As measured, SnMnCo2 (Fm-3m) has a saturation moment per atom of 1.225 μB (polycrystal, 4.2 K, magnetisation at 70 kOe). We ran PBEsol on Heusler SnMnCo₂ and found that its net magnetic moment is 1.25 μB/atom.

We ran PBE on B2 RuGa [Pm-3m] and found that its net magnetic moment is 0.00 μB/atom.

Experiment gives Cr2FeO4 (Fd-3m) a saturation moment per atom of 0.12 μB (spinel, 4 K). We ran optB86b-vdW on Cr₂FeO₄ [Fd3̄m] and found that its net magnetic moment is 0.14 μB/atom.

When Ru₄CeP₁₂ [Im3̄] is calculated with SCAN (remark: in its own antiferromagnetic order), the net magnetic moment is 0.00 μB/atom.

When Ni₁₂LaB₆ [Cmc2₁] is calculated with vdW-DF-cx, the net magnetic moment is 0.00 μB/atom.

We ran revPBE on hexagonal MnHoO₃ [P6₃cm] (remark: 4f moments left out) and found that its net magnetic moment is 0.27 μB/atom.

We ran LAK on TiBr₂ [P3̄m1] (remark: in its own antiferromagnetic order) and found that its net magnetic moment is 0.00 μB/atom.

When delafossite CrPdO₂ is calculated with r²SCAN0 (remark: in its own antiferromagnetic order), the net magnetic moment is 0.00 μB/atom.